When Y3IrCuNiAl3 (P-62m) is calculated with DFT-PBEsol, the average DOS within approximately ±0.4 eV of the Fermi level is 0.784 states/eV per atom.

We ran CAM-B3LYP on Li2TlGaSe4 (Ama2) and found that its calculated bandgap energy is 3.4 eV.

When MgZn2SeTe2 (P3m1) is calculated with PET-OMat-S (machine-learned potential), the single-crystal elastic constant C44 is 15.94 GPa, the ν_VRH is 0.311, the longitudinal wave velocity of the polycrystalline aggregate is 3.768 km s⁻¹, the shear sound speed (polycrystalline) is 1.972 km s⁻¹ and the Debye temperature from elastic wave velocities is 213.8 K.

When AuNi4In intermetallic (Cmmm) is calculated with PET-OMat-S (machine-learned potential), the formation energy is 0.0 eV per atom.

When LiHfCoGe (F-43m) (on the lattice of LiHfIrGe) is calculated with WC, the max. atomic spin moment ms is 0.000 μB.

We ran DFT-HSE06 on mercury tungsten oxide (HgWO4) (C2/c) and found that its calculated bandgap energy is 3.6 eV.

Experiment gives Cu2ZnSnSe4 (I-42m) a = 5.696, c = 11.385 Å and a density of 5.67 g/cm³ (stannite, 298 K). We ran DFT-r2SCAN on stannite Cu2ZnSnSe4 and found that its length of lattice vector a is 5.690 Å, its c-axis length is 11.42 Å, its density ρ is 5.632 g/cm³ and its mean nearest-neighbour distance is 2.439 Å.

When ScFe3B2 (P6/mmm) is calculated with PET-OMat-S (machine-learned potential), the single-crystal elastic constant C44 is 136.4 GPa, the ν_VRH is 0.334, the longitudinal wave velocity of the polycrystalline aggregate is 7.050 km s⁻¹, the shear sound speed (polycrystalline) is 3.517 km s⁻¹ and the Debye temperature from elastic wave velocities is 535.0 K.